At the r2SCAN meta-GGA level, AgBa2LiP2 in #187 shows a mean atomic volume of 26 Å^3/atom.

As measured, IrSn4 (I41/acd) has a volume of 22.66 Å³/atom (diffraction). At the DFT (PBEsol) level, IrSn4 in #125 shows a mean atomic volume of 23 Å^3/atom.

At the r2SCAN meta-GGA level, Fr4Mg2Se3S in Cm shows a mean atomic volume of 38 Å^3/atom.

At the DFT (PBEsol) level, ordered LaAs0.5Sb0.5 in #12 shows a mean atomic volume of 31 Å^3/atom.

At the DFT (PBEsol) level, Al2InZn2 in #139 shows a mean atomic volume of 18 Å^3/atom.

According to MACE-MPA-0 (machine-learned potential), CaTaNi4Pd2 in P-4m2 has a mean atomic volume of 15 Å^3/atom.

According to DFT (PBEsol), AlGaIn6O8Pt in #216 has a mean atomic volume of 15 Å^3/atom.

According to MACE-MPA-0 (machine-learned potential), CaCu4Mg4Sc in #2 has a mean atomic volume of 20 Å^3/atom.

Experimentally, TlGaSe2 (I4/mcm) has a volume of 26.01 Å³/atom (diffraction). At the MACE-MPA-0 (machine-learned potential) level, thallium gallium selenide in #140 shows a mean atomic volume of 28 Å^3/atom.

According to MACE-MPA-0 (machine-learned potential), Cu2NNa in #123 has a mean atomic volume of 17 Å^3/atom.

According to DFT (PBEsol), AlC2PV4 in #187 has a mean atomic volume of 11 Å^3/atom.

According to DFT (PBEsol), AgPd2Sn2 in #164 has a mean atomic volume of 19 Å^3/atom.

According to HSE06 hybrid DFT, Al4Cd3Ga4LiTi4 in #42 has a mean atomic volume of 16 Å^3/atom.

According to r2SCAN meta-GGA, Ni2ZnSn4 in C2/m has a mean atomic volume of 19 Å^3/atom.

As measured, ZnMoO4 (P-1) has a volume of 14.27 Å³/atom (diffraction). According to PET-OMAD-S (machine-learned potential), beta-zinc molybdenum oxide has a mean atomic volume of 11 Å^3/atom.

According to r2SCAN+D3(BJ), AlB3N3P in #44 has a mean atomic volume of 15 Å^3/atom.

At the PET-MAD-S 1.6 (machine-learned potential) level, AgCuSr in #119 shows a mean atomic volume of 25 Å^3/atom.

At the r2SCAN meta-GGA level, NaS2Zr in #166 shows a mean atomic volume of 20 Å^3/atom.

When SrO (Fm-3m) is measured, the volume is 17.19 Å³/atom (298 K, diffraction). At the optPBE-vdW level, SrO in P42/mnm shows a mean atomic volume of 23 Å^3/atom.

At the DFT-LDA level, ordered Mg0.75Zn0.25Te in #8 shows a mean atomic volume of 32 Å^3/atom.

According to PET-OMAD-S (machine-learned potential), B3CV2W2 in #8 has a mean atomic volume of 9 Å^3/atom.

According to r2SCAN meta-GGA, CsRb7As2I2 in Pm has a mean atomic volume of 53 Å^3/atom.

At the MACE-MPA-0 (machine-learned potential) level, AuMgP in #156 shows a mean atomic volume of 21 Å^3/atom.

At the PET-OMat-S (machine-learned potential) level, ordered CoIn0.25Al0.75 in #47 shows a mean atomic volume of 13 Å^3/atom.

At the r2SCAN+D3(BJ) level, silicon monoselenide in #36 shows a mean atomic volume of 24 Å^3/atom.

According to DFT (PBEsol), Ni4Sn6Y in #121 has a mean atomic volume of 19 Å^3/atom.

At the MACE-MPA-0 (machine-learned potential) level, Fe6Ni2PdPt in #99 shows a mean atomic volume of 13 Å^3/atom.

At the DFT (PBEsol) level, Al3Nb2Pt in #166 shows a mean atomic volume of 15 Å^3/atom.

At the DFT (PBEsol) level, ordered Ba0.75Ca0.25 in #187 shows a mean atomic volume of 53 Å^3/atom.

At the HSE06 hybrid DFT level, HfIn2O7Si in #8 shows a mean atomic volume of 14 Å^3/atom.

At the DFT (PBEsol) level, Ir4S3Sb4Te in #146 shows a mean atomic volume of 19 Å^3/atom.

According to r2SCAN meta-GGA, Na2CdSiS4 in I-42m has a mean atomic volume of 21 Å^3/atom.